1. CoGeF4 [C2/c], under an applied pressure of 3 GPa: hybrid DFT (HSE06) largest atomic spin magnetic moment 2.713 Bohr magnetons
2. ilmenite NiTiO3, uniaxial strain ∥ [0001]: +1%: vdW-DF2 largest atomic spin magnetic moment 1.535 Bohr magnetons [experiment: unstrained NiTiO3 (R-3): ordered moment 2.3 μB (for Ni, neutron diffraction)]
3. FeMoO4Cl [P4/nmm]: DFT-LDA largest atomic spin magnetic moment 3.979 Bohr magnetons
4. cubic CsMnCl3, (001) plane strained biaxially by +3%: DFT-LDA largest atomic spin magnetic moment 4.118 Bohr magnetons, E_MCA (positive: easy axis, negative: easy plane) -0.006 meV/atom, magnetocrystalline anisotropy energy per unit volume (positive values favor an easy axis) -0.038 MJ/m³, mL (most magnetic element) 0.009 Bohr magnetons, strain energy Es 8.311 meV/atom, avg. in-plane stress (+ = tension) 2.147 GPa
5. Pu2O2S [P-3m1], +1.6% uniaxial strain along [0001]: WC largest atomic spin magnetic moment 4.585 Bohr magnetons
6. MnPtNi2N [P4/mmm], parallel spin configuration: hybrid DFT (HSE06) largest atomic spin magnetic moment 3.844 Bohr magnetons
7. AgSmSe2 [R-3m]: r2SCAN+SOC largest atomic spin magnetic moment 5.116 Bohr magnetons
8. RuGaCl6 [R-3]: r2SCAN-L largest atomic spin magnetic moment 0.769 Bohr magnetons
9. Li3UO4 [Cmmm]: DFT (r2SCAN) largest atomic spin magnetic moment 1.090 Bohr magnetons
10. TiMnFe2Ir2Al2 [P-4m2], ordered P-4m2 structure with 100% unlike-atom pairs: DFT (r2SCAN) (remark: doubtful) largest atomic spin magnetic moment 2.986 Bohr magnetons
11. VSe5 [Cmcm], ↑↓↑↓ spin stacking of (001) planes: r2SCAN+D3(BJ) largest atomic spin magnetic moment 1.320 Bohr magnetons, total energy referenced to the ferromagnetically initialised calculation -2.91 meV per V atom
12. double perovskite Ba2LuRuO6, relaxed from R-3: DFT (r2SCAN) (remark: not the ground state) largest atomic spin magnetic moment 2.037 Bohr magnetons, energy difference ΔE with respect to the Fm-3m phase 0.00 meV/atom [experiment: ordered moment 2.06 μB (powder, for Ru, neutron diffraction)]
13. CoC4N2H4Br2 [Cmmm]: PBEsol+SOC largest atomic spin magnetic moment 2.393 Bohr magnetons, maximum absolute local orbital moment 0.240 Bohr magnetons
14. Pb2CoTeO6 [R-3], uniaxial strain ∥ [0001]: +3.6%: DFT-LDA largest atomic spin magnetic moment 2.486 Bohr magnetons [experiment: Pb2CoTeO6 (P21/c): ordered moment 2.43 μB (for Co, at 5 K, by neutron diffraction, on a powder)]
15. cubic KMnCl3, under an applied pressure of 2 GPa: DD-r2SCANH largest atomic spin magnetic moment 4.555 Bohr magnetons [experiment: KMnCl3 (β, Pnma) at ambient pressure: ordered moment 3.78 μB (for Mn, spiral magnetic structure)]
16. BaScRhO6 [P-31c]: hybrid DFT (HSE06) largest atomic spin magnetic moment 1.159 Bohr magnetons